Calculated properties

When Cu3AsO6 in C2/c is calculated with HSE06 hybrid DFT, the theoretical least direct gap is 1.45 eV. When Ti2O(PO4)2 in P-1 is calculated with r2SCAN meta-GGA, the rms displacement along one axis at 0 K (Ti) is 0.041 Å, the rms displacement along one axis at 0 K (P) is 0.042 Å and the rms displacement along one axis at 0 K (O) is 0.062 Å. When Zr3SnO8 in P-43m is calculated with r2SCAN meta-GGA, the electron polaron mass is 4.2 m_e. When negative charge carriers (e⁻) in K2Ag4S3 in C2/m is calculated with r2SCAN + SOC (remark: The undoped crystal's own electrons and holes change the coefficient by 10 μV/K or more up to 10¹⁸ per cm³ at 600 K and up to 10¹⁹ at 900 K, and the second set's often at heavier doping and lower temperature too. Those values hang on the gap, and on giving electrons and holes the same relaxation time. r2SCAN usually makes a gap too narrow. HSE06 gives these bands a gap of 0.88 eV), the Seebeck coefficient at 600 K (doping 1e+21 per cm³) is -18 μV/K. When the 197Au Mössbauer spectrum of PdAg4Au4 in I4/mmm is calculated with r2SCAN meta-GGA, the quadrupole splitting (Au) is -0.57 mm/s, the field gradient Vzz (Au) is -5.25 ×10²¹ V/m² and the field gradient's asymmetry (Au) is 0.42. We ran r2SCAN+rVV10 and r2SCAN on CaBiBS4 in C2/m and found that its hole polaron mass is 1.6 m_e. We ran HSE06 + SOC on AgIn5Se8 in P-42m and found that its undoped conductivity over relaxation time (600 K) is 0.00010 ×10¹⁸ per Ω m s. We ran r2SCAN + SOC on hexagonal Ge2Sb2Te5 in P-3m1 (remark: The undoped crystal's own electrons and holes change the coefficient by 10 μV/K or more up to 10¹⁸ per cm³ at 300 K, up to 10¹⁹ at 600 K and up to 10²⁰ at 900 K, and the second set's often at heavier doping and lower temperature too. Those values hang on the gap, and on giving electrons and holes the same relaxation time. r2SCAN usually makes a gap too narrow. HSE06 gives these bands a gap of 0.25 eV) and found that its undoped conductivity over relaxation time (900 K) is 4.2 ×10¹⁸ per Ω m s. We ran r2SCAN + SOC on CdZn4Te5 in P3m1 and found that its undoped Seebeck coefficient (600 K) is -616 μV/K and its undoped Seebeck coefficient (900 K) is -444 μV/K. When the O_N defect in Hf3O3N2 in Cm (site 2a at 0.16 0 0.51, in the growth that favours it most) is calculated with r2SCAN with HSE06 band edges (remark: further charges may be stable), the formation energy with Fermi level in mid gap is -0.35 eV. When the Al_Zn defect in LiZn(CO3)(OH) in Pmn21 is calculated with r2SCAN with HSE06 band edges (remark: further charges may be stable), the classical barrier to nonradiative capture (hole capture at charge 0) is 0.18 eV. We ran r2SCAN+rVV10 on I41md NbP(001) on Pmn21 Cu2MgSiSe4(110) and found that its shortest distance across is 2.44 Å and its interface dipole is -0.15 eV. When Hf2ZrIrAu2Al3 in Amm2 is calculated with r2SCAN meta-GGA, the field gradient Vzz (Au) is -10.9 ×10²¹ V/m², the field gradient's asymmetry (Au) is 0.24, the quadrupole coupling size (Au) is 145 MHz and the highest NQR line (Au) is 73.1 MHz. We ran r2SCAN+U on NiCr3(SO4)6 in R3 (at 300 K) and found that its lattice thermal conductivity is 1.6 W/(m K), its isotopically pure lattice thermal conductivity is 1.6 W/(m K), its lattice thermal conductivity in 100 nm grains is 1.4 W/(m K), its lattice thermal diffusivity is 0.73 mm²/s and its heat capacity weighted anharmonic linewidth percent of frequency is 2.5. We ran r2SCAN + SOC on positive charge carriers (holes) in BaCdGe in P63/mmc (remark: The undoped crystal's own electrons and holes change the coefficient by 10 μV/K or more up to 10²⁰ per cm³ at 300 K, up to 10²⁰ at 600 K and up to 10²⁰ at 900 K, and the second set's often at heavier doping and lower temperature too. Those values, of which some even have their sign reversed, hang on the overlap, and on giving electrons and holes the same relaxation time. r2SCAN can close a real gap. HSE06 gives these bands no gap) and found that its Seebeck coefficient at 900 K (doping 1e+18 per cm³) is -1 μV/K. We ran r2SCAN+rVV10 on CsPO2S in P-1 (at 300 K) and found that its frequency below which heat is carried (90%) is 284 cm-1. We ran r2SCAN meta-GGA on the Mössbauer hyperfine parameters of 197Au in Sr2CuAu in P21/m and found that its quadrupole splitting (Au) is 1.74 mm/s, its field gradient Vzz (Au) is 15.1 ×10²¹ V/m² and its field gradient's asymmetry (Au) is 0.74. We ran r2SCAN with HSE06 band edges on Nb on Hf's site in BaHfN2 in P4/nmm (in the growth that favours it most) (remark: further charges may be stable) and found that its formation energy with Fermi level in mid gap is -0.51 eV. We ran r2SCAN meta-GGA on the 193Ir Mössbauer spectrum of Mg6IrIn2 in Immm and found that its quadrupole splitting (Ir) is -1.03 mm/s, its field gradient Vzz (Ir) is -6.67 ×10²¹ V/m² and its field gradient's asymmetry (Ir) is 0.06. We ran r2SCAN0 on cubic FeV2O4 and found that its net magnetic moment is 0.00 μB/atom. Measurements on FeV2O4 (Fd-3m) find a saturation moment per atom of 0.151 μB (spinel, 4 K). When Al2Te5 in I4/m is calculated with r2SCAN+rVV10 and r2SCAN, the electron polaron mass is 0.80 m_e. We ran DD-RSH-CAM on the Va_S defect in Cd5OS4 in I-4m2 (site 4f at 0 0.5 0.05) (remark: further charges may be stable) and found that its transition level above valence band (+2/0) is 1.79 eV and its transition level below conduction band (+2/0) is 0.49 eV. We ran r2SCAN meta-GGA on the 197Au Mössbauer spectrum of Zr2RhAu in Amm2 and found that its quadrupole splitting (Au) is 3.40 mm/s, its field gradient Vzz (Au) is 32.0 ×10²¹ V/m² and its field gradient's asymmetry (Au) is 0.05. We ran r2SCAN meta-GGA on the Mössbauer hyperfine parameters of 197Au in Pt5Cu6Au in Cmmm and found that its quadrupole splitting (Au) is 1.27 mm/s, its field gradient Vzz (Au) is 11.9 ×10²¹ V/m² and its field gradient's asymmetry (Au) is 0.18. We ran r2SCAN+rVV10 on Mg2HgSe3 in Cc and found that its rms displacement along one axis at 298 K (Mg) is 0.133 Å, its rms displacement along one axis at 298 K (Hg) is 0.174 Å and its rms displacement along one axis at 298 K (Se) is 0.127 Å. We ran r2SCAN+U on HgZnNi2F8 in Cmmm and found that its field gradient's asymmetry (Ni) is 0.11. When barium copper sulfide fluoride in P4/nmm (on the r2SCAN structure) is calculated with G0W0@r2SCAN, plus r2SCAN's shift by spin-orbit coupling, the theoretical band gap is 3.13 eV. As measured, it has an optical gap of 3.2 eV (at about 300 K). When P63/mmc RhTe(10-11) on Pmn21 Cu2MgSiSe4(010) is calculated with r2SCAN+rVV10 (remark: this method failed a lab check: work of separation), the work of separation is 0.30 J/m². We ran r2SCAN meta-GGA on amorphous Bi56Si39Zr5 oxide (remark: a learned potential made the glass) and found that its static dielectric constant is 18.092. We ran r2SCAN with HSE06 band edges on Cr on Te's site in SrGeTeO6 in P312 (in the growth that favours it most) and found that its formation energy with Fermi level at valence band top (charge +1) is 1.27 eV. When Cs8Au3I4 in C2/m is calculated with r2SCAN+rVV10, the formation energy is -1.00 eV/atom. When amorphous Ti0.9Sc0.1O1.95 on monolayer MoTe2 is calculated with r2SCAN meta-GGA (remark: a learned potential made the glass; this method failed its lab check), the insulator density is 3.324 g/cm³ and the insulator's optical permittivity is 4.482.